crystal & space group & case & functional & remark & theoretical Eg [eV] & experimental value \\
\hline
Mg2Si & Fm-3m & -2.25% uniaxial strain along [110] & PBE & doubtful: so small a gap may close between the k-points & 0.1 & unstrained Mg2Si (Fm-3m): band gap = 0.77 eV (extrapolated to 0 K) \\
In2PAs & P-4m2 & - & B3LYP & - & 1.2 & - \\
B1 SrS & - & - & HSE06@PBE & - & 3.5 & band gap = 4.1 eV \\
trigonal silver aluminum sulfide (AgAlS2) & P3m1 & uniaxial [0001] strain of +0.75% & HSE06@PBE & - & 2.9 & unstrained AgAlS2 (chalcopyrite, I-42d): band gap = 3.13 eV \\